First-principles data

| Crystal | Space group | System | Theory | Remark | Result | observed |
|---|---|---|---|---|---|---|
| SnZr$_3$STe$_7$ | P3m1 | -3.6% isotropic strain within the (0001) plane | r2SCAN+rVV10 | - | volume 29.0 Å³/atom | - |
| Na$_2$BeGeSe$_3$S | P1 | +0.75% isotropic strain within the (001) plane | PET-OMat-S (machine-learned potential) | - | volume 24.3 Å³/atom | - |
| SrSi2 | P63/mmc | - | DFT (r2SCAN) | - | density 3.425 g/cm³; mean distance to the nearest neighbour 2.659 Å; lattice constant a 3.978 Å; lattice constant c 10.18 Å; shortest distance from Sr to another atom 3.179 Å | SrSi2 (phase not stated): density 3.35 g/cm³ (cubic) |
| TaNbAs$_2$ | Pc | - | DFT (r2SCAN) | - | volume 17.5 Å³/atom | - |
| TlNaAg$_2$Se$_2$ | P$\bar{3}$m1 | - | PET-MAD-S 1.6 (machine-learned potential) | - | volume 24.5 Å³/atom | - |
| InVO4 | F-43m | on the lattice of InTaO4 | hybrid DFT (HSE06) | - | lowest optical phonon at the zone centre (negative if imaginary) 152.2 cm⁻¹ | - |
| AlSc2In | P4/mmm | - | PET-OMat-S (machine-learned potential) | - | volume 21.1 Å³/atom | - |
| RbKHgP | P63mc | - | rVV10 | - | formation energy -0.18 eV/atom | - |
| MgZn$_3$Te$_3$Se | Amm2 | - | AK13 | - | electron effective mass 0.21 m_e | - |
| CuAlCl$_4$ | I$\bar{4}$ | - | DFT-PBEsol | - | formation energy -1.21 eV/atom | - |
| Ba$_2$SbZnN | P4/mmm | - | DFT (LDA) | - | volume 26.9 Å³/atom | - |
| AuCuSb | F$\bar{4}$3m | - | PET-OMat-S (machine-learned potential) | - | lowest optical phonon at the zone centre (negative if imaginary) 77.28 cm⁻¹ | - |
| InGaPSb | Pmm2 | - | DFT-PBEsol | without LO-TO splitting | highest zone-center phonon 309 cm-1 | - |
| Gd2S3-type Sc$_2$O$_3$ | Pnma | - | r2SCAN+D3(BJ)-ATM | - | volume 10.2 Å³/atom | Sc2O3 (Ia-3): volume 11.96 Å³/atom (diffraction) |
| Sc2PdCu | P4/mmm | on the lattice of Sc2PdAg | vdW-DF-cx | - | density of states within about 0.2 eV of the Fermi level 0.826 states/eV per atom; mean Fermi velocity 4.449 10⁵ m/s | - |
| Au$_5$Ag | P4/mmm | keeping the Au$_5$Cu lattice | DFT-PBEsol | - | lowest optical phonon at the zone centre (negative if imaginary) 49.35 cm⁻¹ | - |